DFT results

According to MACE-MPA-0 (machine-learned potential), hcp Cr has an atomic volume of 12.2 Å³ per atom. Experiment gives Cr (Im-3m) a volume of 11.99 Å³/atom (diffraction).

At the SevenNet-l3i5 (machine-learned potential) level, intermetallic Zr₃Pd₃Al₂Ga in Ama2 (remark: doubtful: it relaxed to a cell whose proportions differ from the given one's by over 8%) shows an atomic volume of 18.0 Å³ per atom.